First-principles data

| Crystal | Symmetry | Functional | Remark | Average volume per atom [Å3/atom] | measured |
|---|---|---|---|---|---|
| SnO2 | I-42d | rVV10 | doubtful: it relaxed to a cell whose proportions differ from the given one's by over 8% | 21.1 | SnO2 (P42/mnm): volume = 11.91 Å³/atom (diffraction) |